Calculations on the (20-25) surface of Zr2WRe3 (space group R-3m) with DFT (r2SCAN) yield a surface energy per unit area of 3.00 J/m2.
With DFT (r2SCAN), we obtain for the (101) surface of Hf2Ni2Sn (space group P42/mnm) (remark: on (101), next to Hf, Ni and Sn) a final-state energy for N2 dissociation onto adjacent sites (r2SCAN) of -2.79 eV.
Calculations on MgHg2Se3 (space group Imm2) with hybrid DFT (HSE06) yield a calculated minimum direct band gap of 0.97 eV and a calculated SOC-corrected band gap of 0.87 eV.
With the study of doping limits (r²SCAN, against HSE06's band edges), we obtain for In4TiO8 (space group R3) an n-type Fermi-level pinning position below the conduction band edge of -0.09 eV.
Calculations on the (20-3) surface of PaOI3 (space group C2/m) with r²SCAN+rVV10 yield a surface energy per unit area of 0.12 J/m2.
Calculations on Sr6CuFe2WO14 (space group C2) with r²SCAN+U yield a calculated band gap of 0.00 eV.
Calculations on CuNb3F18 (space group R-3) with r²SCAN+rVV10 yield a bulk modulus B of 23 GPa.
Calculations on ScO2 (space group C2/m) with DFT (r2SCAN) yield a magnetic moment of 0.00 μ_B/atom.
With r²SCAN+rVV10, we obtain for the (110) face of Ge31MoAsTe7Se24 (space group Cm) a surface energy per unit area of 0.36 J/m2.
Calculations on Ce3Ge2Si (space group Cmcm) with DFT (r2SCAN) yield an average volume per atom of 25.3 Å³ per atom.
With hybrid DFT (HSE06), we obtain for Ag4HgGe2S7 (space group Cc) a calculated minimum direct band gap of 1.73 eV.
Calculations on CoO (space group R-3m) with DFT (r2SCAN) yield a ΔE_f of -1.02 eV per atom. In the lab, CoO (Fm-3m) shows a formation enthalpy of -237.9 kJ/mol.